DFT results

We ran hybrid DFT (HSE06) on Be3Hg2Se3Te2 (space group Cm) ([010] axis strained uniaxially by +2%) and found that its cell volume per atom is 23.7 Å^3/atom.

We ran r²SCAN+D3(BJ) on C4H8N2O3 (space group P21) and found that its cell volume per atom is 7.8 Å^3/atom. Experiment gives it a volume of 8.03 Å³/atom (90 K, diffraction).

We ran DFT (LDA) on C2Hf3Sb (space group P63/mmc) and found that its cell volume per atom is 15.0 Å^3/atom.

We ran PET-MAD-S 1.6 (machine-learned potential) on Ba2O6SbTl (space group P4/mmm) (P4/mmm-ordered, unlike-pair fraction 33%) and found that its cell volume per atom is 15.2 Å^3/atom.

When Au2CuSn4 (space group R-3m) is calculated with r²SCAN+rVV10, the cell volume per atom is 22.3 Å^3/atom.

We ran PBEsol+U on PTeU (space group P4/nmm) (remark: doubtful) and found that its cell volume per atom is 24.0 Å^3/atom. Experimentally, PTeU (I4/mmm) has a volume of 23.85 Å³/atom (diffraction).

When HgRu2Sc8Zn (space group I4/mmm) is calculated with PET-OMat-S (machine-learned potential), the cell volume per atom is 20.9 Å^3/atom.

When Sn2Hg2SeTe3 (space group P3m1) is calculated with rev-vdW-DF2, the cell volume per atom is 37.4 Å^3/atom.